Computed values

| crystal | space group | case | method | remark | cell volume per atom [Å³/atom] | measured |
|---|---|---|---|---|---|---|
| AuPTe | Cm | - | PET-OMat-S (machine-learned potential) | doubtful: it relaxed to a cell whose proportions differ from the given one's by over 8% | 24.5 | - |
| BaAgNiAl$_5$ | C2/m | uniaxial strain ∥ [010]: +1.5% | GGA-PBEsol | - | 19.3 | - |
| NbW$_2$Al | P4/mmm | P4/mmm site ordering, fraction of unlike pairs = 67% | GGA-PBEsol | - | 15.8 | - |
| MoCo$_5$ | Cmmm | (100) in-plane biaxial strain of +3% | MACE-MPA-0 (machine-learned potential) | - | 11.7 | - |
| MoNbV2C3 | R3m | - | r²SCAN | - | 10.8 | - |
| MgSiO3 post-perovskite | Cmcm | - | rigid-ion Morse (force field) | - | 8.7 | MgSiO3 (Pbca): volume 10.41 Å³/atom (diffraction) |
| CdHg$_3$Zn$_3$Te$_7$ | R3m | (0001) in-plane biaxial strain of -1.2% | r²SCAN | - | 31.9 | - |
| Ti4WCo | Cmmm | - | MACE-MPA-0 (machine-learned potential) | - | 15.3 | - |
| Mg$_2$ZnHgSe$_4$ | Cm | uniaxial strain ∥ [100]: +1% | MACE-MPA-0 (machine-learned potential) | - | 27.3 | - |
| IrCu$_5$ | R32 | - | r²SCAN | - | 12.1 | - |
| anticotunnite dilithium oxide | - | uniaxial strain ∥ [001]: -0.75% | PET-MAD-S 1.6+D3(BJ) (machine-learned potential) | - | 7.2 | unstrained Li2O (Fm-3m): volume 8.26 Å³/atom (diffraction) |
| Ca$_2$MnZnO$_2$SeS | P3m1 | - | HSE06 | - | 18.7 | - |
| La$_2$Cr$_2$CSi$_2$ | I4/mmm | at 4 GPa | LDA | - | 16.3 | - |
| double perovskite Cs$_2$AgAsCl$_6$ | - | - | GGA-PBEsol | - | 27.2 | - |
| As1 Cs1 Sb2 Zn4 | P4/mmm, tetragonal | - | MS0 | - | 26.5 | - |
| IrIn$_2$ | Fddd | - | HSE06 | - | 19.9 | - |